Within PET-OMat-S (machine-learned potential), Pt9AuSn2 in P4/mmm is found to have an E$_{form}$ of -0.23 eV per atom.
Within r2SCAN, CdCs$_2$HSb in P2$_1$/m is found to have an E$_{form}$ of -0.44 eV per atom.
Within MACE-MPA-0 (machine-learned potential), Au$_5$CuIn$_2$ in Pmm2 is found to have an atomic volume of 18.3 Å³ per atom.
Within HSE06, ordered SrCoGe₀.₅Si₀.₅ in P4mm, no. 99 (using the Sr₂Rh₂GeSi cell parameters) is found to have a density of states within about 0.2 eV of the Fermi energy of 0.402 states/eV per atom.
In experiments on C3H6O (P21/c) at ambient pressure, the volume is 8.99 Å³/atom (240 K, diffraction). Within r2SCAN+D3(BJ), C$_3$H$_6$O in P2$_1$/c (pressurized to 1.5 GPa) is found to have an atomic volume of 7.4 Å³ per atom.
Within MACE-MPA-0 (machine-learned potential), AuCs$_5$O$_2$Se in P4/mmm is found to have an atomic volume of 38.9 Å³ per atom.
Within HSE06, Cd$_3$MgS$_2$Se$_2$ in R$\bar{3}$m is found to have a calculated band-gap energy of 0.85 eV.
Co$_2$GeMn$_4$Si in P$\bar{4}$m2 was studied in LDA, where its magnetic moment per atom equals 0.75 Bohr magnetons per atom.